Simulation summary

Task: estimate the MACE-MPA-0 (machine-learned potential) result for inverse perovskite Sr3SnO.
Answer: volume per atom 27 A^3/atom

Q: What does PET-OMat-S (machine-learned potential) give for PtNiGeSi in No. 31?
A: The bulk modulus K is 147 GPa.

Task: estimate the SevenNet-0 (machine-learned potential) result for Co3Sn2Te2 in No. 166.
Answer: E_f -0.1 eV per atom

Q: What does DFT (r2SCAN) give for Ga3N2P in P3m1?
A: The N(E) within ~0.4 eV of EF is 0.042 states/eV per atom.

Q: What does rVV10 give for FeNbS4 in No. 187?
A: The elastic stiffness c12 is 47.50 GPa, the elastic stiffness c13 is 17.71 GPa, the elastic stiffness c33 is 56.69 GPa and the elastic stiffness c44 is 4.57 GPa.

Task: estimate the DFT (r2SCAN) result for ordered InP0.5Sb0.5 in No. 115.
Answer: bulk modulus K 54 GPa

Q: What does PET-MAD-S 1.6 (machine-learned potential) give for Ga3Al2InN3P3 in No. 157 (-1.5% biaxial strain in the (11-20) plane)?
A: The volume per atom is 16 A^3/atom.

Task: estimate the PBE+U result for Li2MnFeO4 in C2/c.
Answer: lattice constant a 8.290 Å, unit-cell edge length b 8.232 Å, lattice parameter c 6.034 Å and conventional-cell β 132.6 °

Task: estimate the optB86b-vdW result for ordered In0.625Al0.25Ga0.125Se in No. 5 (remark: doubtful: it includes the strain energy of another functional's geometry).
Answer: E_f -0.6 eV per atom

Q: What does DFT (LDA) give for ordered Cs0.5Li0.5Ta0.5Nb0.5O3 in No. 160?
A: The hole eff. mass (directional harmonic avg.) is 1.623 m₀.

As measured, unstrained Ti5Al2C3 (R-3m) has a = 3.064, c = 48.23 Å (powder, X-ray diffraction).
Task: estimate the DFT (r2SCAN) result for Ti5Al2C3 MAX phase (+1.5% biaxial strain in the (0001) plane).
Answer: lattice constant a 3.113 Å, lattice parameter c 48.18 Å, calculated density 4.058 g/cm³, average distance from each atom to its closest neighbor 2.272 Å, minimum distance from Ti to its nearest neighbors 2.088 Å and maximum distance from Ti to its first-shell neighbors 2.212 Å

Task: estimate the SCAN result for Mo3WTe8 in Imm2 (remark: doubtful).
Answer: hole eff. mass (directional harmonic avg.) 0.611 m₀

Q: What does DFT (LDA) give for Zr2N2S in P63/mmc (+1.5% shear strain between [1-100] and [11-20])?
A: The hole eff. mass (directional harmonic avg.) is 0.450 m₀, the E(ε) − E(0) is 0.669 meV/atom and the shear component of the stress tensor is 1.007 GPa.

Task: estimate the MACE-MPA-0+D3(BJ) (machine-learned potential) result for Pb3ZrTi2O9 in No. 6.
Answer: lowest zone-centre optic mode frequency (negative when imaginary) 29.34 cm⁻¹

Task: estimate the r²SCAN+D3(BJ) result for ordered BiScSe1.5Te1.5 in No. 8.
Answer: volume per atom 30 A^3/atom

Experimentally, unstrained CdTe (sphalerite, F-43m) has a band gap of 1.5 eV (at Γ).
Q: What does HSE06@PBE give for zinc-blende CdTe (+0.75% biaxial strain in the (001) plane)?
A: The computed direct band gap is 1.298 eV.

Task: estimate the DFT-PBE result for Li3Te4TaO12 in No. 1 (-1.5% biaxial strain in the (001) plane).
Answer: computed direct band gap 3.138 eV

Q: What does DFT-PBE give for ordered Si2.5Ge0.5P4 in No. 6 (+3% biaxial strain in the (010) plane)?
A: The volume per atom is 22 A^3/atom.

Q: What does PBE0@PBE give for ordered Cd0.25Hg0.25Zn0.5S in No. 8 (-2.4% biaxial strain in the (010) plane)?
A: The computed direct band gap is 2.616 eV.

Q: What does rVV10 give for GeBi3SbTe7 in P3m1?
A: The electron band mass is 0.12 m₀.

Experimentally, ZnS (F-43m) has a band gap of 3.6 eV (sphalerite).
Task: estimate the HSE06@PBE result for zinc-blende ZnS in F-43m.
Answer: computed band gap 3.4 eV

Q: What does DFT (r2SCAN) give for perovskite KZnF3 (remark: doubtful)?
A: The hole eff. mass (directional harmonic avg.) is 1.227 m₀.

When KBr (Fm-3m) is measured, the band gap is 7.6 eV.
Q: What does DFT-PBE give for NaCl-type KBr?
A: The computed direct band gap is 4.306 eV.

Task: estimate the DFT-PBE result for Y3Sc2AlN6 in No. 156.
Answer: lattice constant a 3.301 Å, lattice parameter c 16.03 Å, calculated density 5.134 g/cm³ and average distance from each atom to its closest neighbor 2.306 Å